DFT results

CuGaAl2O5 (Pnma) | DFT-r2SCAN | energy of formation: -2.46 eV per atom
cubic dicalcium silicide | DFT-r2SCAN | energy of formation: -0.55 eV per atom [expt.: Ca2Si (Pnma): formation enthalpy = -168 kJ/mol (powder, 298 K, Knudsen effusion mass spectrometry and microbalance)]